When BiCdMgK$_3$O$_6$ [C2, No. 5] (using the K$_3$MgCoBiO$_6$ cell parameters) is calculated with r2SCAN, the computed band gap is 2.10 eV.
Experimentally, unstrained MgSiP2 (chalcopyrite, I-42d) has a band gap of 2.34 eV (UV-vis-NIR transmittance). We ran DD-r2SCANH on chalcopyrite MgSiP$_2$ (+2% [110] uniaxial strain) and found that its computed band gap is 2.13 eV.
When Al$_4$Fe$_6$MnHf [C2/m, No. 12] is calculated with optB86b-vdW+SOC, the computed band gap is 0.00 eV.
When SiWO$_5$ [Amm2, No. 38] is calculated with HSE06, the computed band gap is 0.00 eV.
When MoRu$_2$TiN$_4$ [P3m1, No. 156] is calculated with HSE06, the computed band gap is 0.00 eV.
We ran HSE06+D3(BJ) on InSbS$_3$ [Pmn2$_1$, No. 31] (using the BiSbS$_3$ cell parameters) (remark: doubtful: a control may not isolate what it is meant to, or may not be quite as described) and found that its computed band gap is 1.38 eV.
We ran PBEsol+DMFT on VHfTi$_2$Ge$_2$ [P-4m2, No. 115] and found that its computed band gap is 0.00 eV.
When YSi2 (phase not stated) is measured, the band gap is 0 eV (metallic, no gap). We ran MVS on ThSi2-type YSi$_2$ [I4$_1$/amd, No. 141] and found that its computed band gap is 0.00 eV.
We ran PBEsol+DMFT on In$_2$AuTi [P4/mmm, No. 123] (-2.4% [001] uniaxial strain) and found that its computed band gap is 0.00 eV.
When PbCs$_2$Se$_2$O$_8$ [R-3m, No. 166] is calculated with r2SCAN, the computed band gap is 4.20 eV.
We ran HSE06+D3(BJ) on As$_4$Se$_3$ [R-3m, No. 166] (external pressure of 6 GPa) and found that its computed band gap is 0.00 eV.
When MoTi$_2$Zn [P4/mmm, No. 123] is calculated with HSE06, the computed band gap is 0.00 eV.
When Bi$_2$SrO$_4$ [C2/m, No. 12] ((100) plane strained biaxially by +1.5%) is calculated with PBE0+SOC, the computed band gap is 4.28 eV.
We ran BEEF-vdW on MoVW$_2$C$_4$ [R3m, No. 160] and found that its computed band gap is 0.00 eV.
Experimentally, Sn2Ir (Fm-3m) has a band gap of 0 eV (a metal, no gap). We ran MS0 on Sn$_2$Ir [Fm-3m, No. 225] and found that its computed band gap is 0.00 eV.
When S (Fddd) is measured, the band gap is 2.5 eV. We ran TPSSh on S [Cmcm, No. 63] and found that its computed band gap is 1.99 eV.